{"formula": "Ti2TaNbB8", "sg": "Pmmm", "case": "-1.5% biaxial strain in the (100) plane", "xc": "PBEsol", "volume [Å³/atom]": 8.5}
{"formula": "NbO2", "sg": "C2/m", "xc": "PET-OMAD-S (machine-learned potential)", "remark": "doubtful: it relaxed to a cell whose proportions differ from the given one's by over 8%", "volume [Å³/atom]": 13.0, "lab value": "NbO2 (I41/a): volume = 11.59 Å³/atom (diffraction)"}
{"formula": "Mg3H4O5", "sg": "P-3m1", "xc": "PBEsol+D3", "volume [Å³/atom]": 7.9}
{"formula": "hexagonal close-packed Cu", "case": "at 9 gigapascals", "xc": "SevenNet-l3i5 (machine-learned potential)", "volume [Å³/atom]": 11.2, "lab value": "Cu (Fm-3m) at ambient pressure: volume = 11.83 Å³/atom (diffraction)"}